r²SCAN gives Ag2CeGe2 (I4/mmm) a magnetic moment per atom of 0.2 Bohr magnetons per atom. Experiment gives Ag2CeGe2 (I4/mmm) a saturation moment per atom of 0.32 μB (in a saturating field, along a, 2 K, SQUID magnetisation at 70 kOe along [100]).

r²SCAN gives Ga$_{4}$CuRhSc$_{2}$ (Amm2) an unscreened intraband plasma energy of 3.88 eV, a smallest principal Drude plasma energy ħω_p of 3.13 eV, an energy of the lowest-lying plasmon of 14.72 eV, a plasmonic figure of merit −ε′/ε″ at 633 nm of 0.05, a solar absorptance of an opaque sample of 44 % and a visible light transmittance of a 10 nm film of 26 %.